Simulation summary

strontium monoaluminate (C2); r²SCAN; cell volume per atom: 14 A^3/atom [measured: SrAl2O4 (P21): volume = 13.71 Å³/atom (diffraction)]
Pd5CuTi2 (I4/mmm), (001) plane strained biaxially by -2.4%; r²SCAN; cell volume per atom: 14 A^3/atom
CaLaAsTe (R3m); r²SCAN; cell volume per atom: 31 A^3/atom
HfCdCu2Se2Te2 (Fmm2), (001) plane strained biaxially by +0.5%; PBEsol; cell volume per atom: 26 A^3/atom
AlZn2BaGe (Fmm2); HSE06; cell volume per atom: 22 A^3/atom
AlIn4PAs4 (Imm2); optPBE-vdW; cell volume per atom: 28 A^3/atom
ZrSi2C3 (Imm2), under uniaxial strain of -1.5% in the [010] direction; vdW-DF; cell volume per atom: 13 A^3/atom
CuYTe2 (Cm); BLYP; cell volume per atom: 31 A^3/atom
In2Ba (Imma); PBEsol; cell volume per atom: 31 A^3/atom
PtMo3Nb2Ta2 (Pmmm); MACE-MPA-0 (machine-learned potential); cell volume per atom: 17 A^3/atom
TiZrMg2O6 (C2/m); r²SCAN+D3(BJ)-ATM; cell volume per atom: 11 A^3/atom
MgAuCsTe2 (Cmme), (010) plane strained biaxially by +1.5%; r²SCAN; cell volume per atom: 37 A^3/atom
Sb4Se3 (R-3m); HSE06+D3(BJ); cell volume per atom: 26 A^3/atom
TlRhNbLi (F-43m); MS1; cell volume per atom: 16 A^3/atom
GaAl3P2Bi2 (R3m), (0001) plane strained biaxially by +0.75%; PBEsol+D3(BJ); cell volume per atom: 25 A^3/atom
SrPtGe3 (Fmm2); PBEsol; cell volume per atom: 20 A^3/atom